Calculated properties

MgCd2Zn2Te5 in I-4m2
functional: HSE06
calculated direct band gap: 2.049 eV

MgCN2 (magnesium cyanamide) in P6_3/mmc, -1.2% [1-100] uniaxial strain
functional: B3LYP
calculated direct band gap: 5.745 eV

AgCu2PS4 in Pmn2_1
functional: LDA
calculated direct band gap: 1.204 eV

ZnAl2Se4 (zinc aluminum selenide) in P-42m
functional: WC
calculated direct band gap: 1.963 eV
experiment: ZnAl2Se4 (I-4): band gap 3.52 eV (13 K, optical energy gap)

Ba2SiS4 in P21/m
functional: DSH
calculated direct band gap: 4.987 eV

BeTe (beryllium telluride) in F-43m, (110) biaxial strain, ε = +2.4%
functional: HSE06
calculated direct band gap: 4.018 eV
experiment: unstrained BeTe (zinc blende, F-43m): smallest direct gap 4.1 eV (300 K, optical reflection)

Sc5Ga3N8 in Immm, on the lattice of Sc5Al3N8
functional: HSE06
calculated direct band gap: 1.733 eV

FrCs2I3Br6 in C2/m, lattice parameters set to FrCs2I3Cl6 values
functional: DD-RSH-CAM
calculated direct band gap: 3.778 eV

CuAgZnGeS4 in I-4, strained +3.38% in shear between [110] and [001]
functional: PBEsol
calculated direct band gap: 0.301 eV

Sr2BiSbO6 in R-3, at 4 GPa
functional: evGW0@r²SCAN
calculated direct band gap: 4.666 eV

Cs2KAlCl6 in Fm-3m, on the lattice of Cs2KScCl6
functional: MS2
calculated direct band gap: 5.070 eV

ordered P2Se0.5S0.5 in P-1
functional: optB88-vdW
calculated direct band gap: 0.407 eV

Mg3ZnO4 in Pmmm, at 4 GPa
functional: PBEsol
calculated direct band gap: 3.592 eV

SiH in R-3m
functional: rev-vdW-DF2
calculated direct band gap: 2.243 eV

ZnHfO3 in R3c
functional: r²SCAN+D3(BJ)-ATM
calculated direct band gap: 4.270 eV

Sr2AlNbO6 (strontium aluminum niobate) in I4/m, +1.2% [110] uniaxial strain
functional: AM05
calculated direct band gap: 3.030 eV